Computed values

- lithium selenoindate (I41/amd, #141): MS2 (remark: doubtful) hole effective mass (harmonic mean over directions) 0.562 m_0
- In3Sc2Ca (P4/mmm, #123): r2SCAN cell length a 3.642 angstrom, c-axis length 10.94 angstrom, theoretical density 5.431 g/cm^3, avg. NN distance rNN 3.118 angstrom
- Zr3C2N (I4/mmm, #139): HSE06 DOS within ~0.2 eV of EF 0.174 states/eV per atom, Hill shear modulus 196.4 GPa, VRH Young's modulus 467.4 GPa, elastic modulus C11 508.0 GPa, elastic modulus C12 132.0 GPa, elastic modulus C13 112.9 GPa
- Ba2SrSi6 (R-3): LDA DOS within ~0.4 eV of EF 0.317 states/eV per atom, Hill shear modulus 41.42 GPa, VRH Young's modulus 101.4 GPa, maximum zone-centre vibrational frequency of the computational cell 421.8 cm⁻¹, enthalpy of mixing ΔH_mix from the P-3m1 end members BaSi2 and SrSi2 6.249 meV atom⁻¹, Poisson's ratio (Voigt–Reuss–Hill average) 0.224
- AlCuPd2 (Fmmm, #69): r2SCAN+SOC volume 13.6 Å3/atom
- FeInB2O6 (R-3, #148), -2% [11-20] uniaxial strain: HSE06 (remark: not the ground state) theoretical band gap 3.49 eV
- strontium metatantalate (P-31m, #162): LDA (remark: doubtful: it includes the strain energy of another functional's geometry) total energy with respect to the P4/mmm structure 37.04 meV atom⁻¹
- NiAs-type CuSn, under biaxial strain of -2.4% in the (10-10) plane: PET-OMAD-S (machine-learned potential) (remark: without LO-TO splitting) highest Γ-point phonon frequency 269 cm⁻¹
- B5N2As2Sb (R3m, #160): GFN1-xTB (tight binding) (remark: without LO-TO splitting) highest Γ-point phonon frequency 923 cm⁻¹
- anti-CdI2-type dititanium monoxide (P-3m1, #164), -1% [1-100] uniaxial strain: HSE06 theoretical band gap 0.00 eV
- Si2CN4 (Aea2): r2SCAN static dielectric constant κ 6.3
- GaZn2Eu3 (P4/mmm, #123): PBEsol cell length a 3.656 angstrom, c-axis length 10.92 angstrom, theoretical density 7.467 g/cm^3, avg. NN distance rNN 3.159 angstrom, Eu–neighbour distance averaged over the 8 closest atoms 3.162 angstrom
- ordered ZnSe0.5Te0.5 (R3m, #160), under biaxial strain of +2% in the (0001) plane: HSE06 theoretical band gap 1.51 eV [measured: unstrained ZnSe0.5Te0.5 (alloy, F-43m): band gap 2.3 eV]
- AlRbTe2 (C2/c, #15), lattice parameters set to CsAlTe2 values: vdW-DF3-opt1 theoretical minimum direct band gap 2.078 eV
- monoclinic gallium monotelluride (C2/m, #12), uniaxially strained by +4.5% along [010], zero transverse strain: r2SCAN+D3(BJ) minimum optical phonon frequency ω_min at the Γ point (imaginary modes negative) 39.98 cm⁻¹
- In2BiSbTe6 (Pm, #6), under biaxial strain of +1.5% in the (001) plane: rVV10 DOS within ~0.2 eV of EF 0.164 states/eV per atom, E(ε) − E(0) 2.427 meV atom⁻¹, mean biaxial stress (tension positive) 0.749 GPa
- FeRh3Al2 (P4/mmm), +3% uniaxial strain along [100], other dimensions held: r2SCAN magnetic moment per atom 0.74 μ_B/atom
- Y2Au2Te (Amm2): AM05 DOS within ~0.4 eV of EF 0.828 states/eV per atom
- KNaSeS (P3m1, #156): rMS-RPBEl volume 31.1 Å3/atom
- kesterite-type CZGeS, under biaxial strain of -3% in the (110) plane: r2SCAN theoretical band gap 1.08 eV [measured: unstrained Cu2ZnGeS4 (I-4): band gap 2.11 eV (10 K, optical transmission)]
- HfPdAgAl (F-43m): HSE06 (remark: without LO-TO splitting) highest Γ-point phonon frequency 222 cm⁻¹
- TaPd2P2 (P-3m1): PET-OMat-S (machine-learned potential) volume 15.9 Å3/atom
- CuMoFr2I6 (Fm-3m, #225), pressure: 1 GPa: HSE06 (remark: not the ground state) maximum local spin moment 2.586 μB
- CdNaCsO2 (C2/m, #12): HSE06 mean Cs-site bond distance (CN = 5) 3.185 angstrom